Ho (P63/mmc): calculated and measured properties

Lattice constant c: calculated: GGA-PBE 5.908 Å | experiment: 5.626 Å (hcp)
Band gap: calculated: GGA-PBEsol 0.00 eV; MS2 0.00 eV; GGA-PBE 0.00 eV | experiment: 0 eV (a metal, no gap)
Density: calculated: GGA-PBE 7.957 g/cm³ | experiment: 8.76 g/cm³ (288 to 298 K); 8.803 g/cm³ (293 K)
Volume: calculated: CHGNet 0.3.0 (machine-learned potential) 30.99 Å³/atom; MS2 32.31 Å³/atom; GGA-PBE 34.42 Å³/atom | experiment: 31.12 Å³/atom (diffraction)
Net moment: calculated: GGA-PBEsol 3.357 μB/atom; MS2 3.814 μB/atom; GGA-PBE 3.665 μB/atom | experiment: 10.34 μB (saturation moment per atom, low-temperature saturation magnetization)
Lattice constant a: calculated: GGA-PBE 3.668 Å | experiment: 3.56 Å (hcp (A3)); 3.578 Å (hcp, 297 K); 3.576 Å